Simulation summary

At the HSE06 hybrid DFT level, beta-Li$_{3}$PO$_{4}$ (Pmn2$_{1}$) shows a calculated bandgap of 7.9 eV. When Li3PO4 (Pnma) is measured, the optical gap is 8.16 eV (single crystal, 293 K, optical absorption edge at K = 100 cm-1).

According to DFT (PBE), InGa$_{2}$P$_{3}$ (Cm) has a calculated bandgap of 1.2 eV.

At the DFT (PBEsol) level, RuSe$_{2}$ (Pnnm) (uniaxial strain ∥ [010]: -2.4%, transverse dimensions constant) shows a calculated bandgap of 0.6 eV. Experiment gives unstrained RuSe2 (pyrite, Pa-3) an optical gap of 1.0 eV (polycrystal).

At the r2SCAN meta-GGA level, CsLiTa2O6 (R3m) shows a calculated bandgap of 3.2 eV.

At the DFT-LDA level, ordered Ge$_{0.25}$Si$_{0.75}$O$_{2}$ (C2) ((100) biaxial strain, ε = -2%) shows a calculated bandgap of 4.8 eV.

At the PBE0@PBE level, an atomically thin sheet of ZrSe$_{2}$ (ε$_{xx}$ = +2.4%, other strain components zero, x ∥ shortest lattice vector) shows a calculated bandgap of 2.0 eV.

According to HSE06@PBE, InGaAl₂O₆ (R3) has a calculated bandgap of 4.8 eV.

According to PBE+D3(BJ), GaAlN2 (P3m1) has a calculated bandgap of 2.9 eV.

According to DFT (PBE), ZrTa$_{2}$ (I4/mmm) (ε_[001] = +1.5%, uniaxial) has a calculated bandgap of 0.0 eV.

According to mBJ, cubic CsCdCl$_{3}$ (Pm-3m) has a calculated bandgap of 3.8 eV. When CsCdCl3 (P63/mmc) is measured, the optical gap is 4.75 eV (optical absorption).

At the r2SCAN meta-GGA level, Cs$_{3}$Bi (Fm-3m) shows a calculated bandgap of 0.8 eV. In the lab, Cs3Bi (Fm-3m) shows a band gap of 0.55 eV (β).

At the HSE06@PBE level, GaBiO$_{4}$ (P3$_{1}$21) ((0001) biaxial strain, ε = +1.5%) shows a calculated bandgap of 2.4 eV.

At the DFT (PBEsol) level, BN (Fmm2) (-3% uniaxial strain along [010]) shows a calculated bandgap of 3.1 eV. Experiment gives unstrained BN (phase not stated) a band gap of 6.4 eV (300 K, indirect).

At the DFT (PBE) level, Zr$_{2}$CuSe$_{4}$ (Fd-3m) ((110) biaxial strain, ε = +1%) shows a calculated bandgap of 0.0 eV.

According to PBE+D3, GaAl$_{2}$BN$_{4}$ (Pm) has a calculated bandgap of 3.6 eV.

According to PBE0@PBE, Ta$_{2}$O$_{5}$ (Pmm2) ((001) biaxial strain, ε = -1%) has a calculated bandgap of 4.5 eV. In experiments on Ta2O5 (phase not stated), the band gap is 4.0 eV (n-type).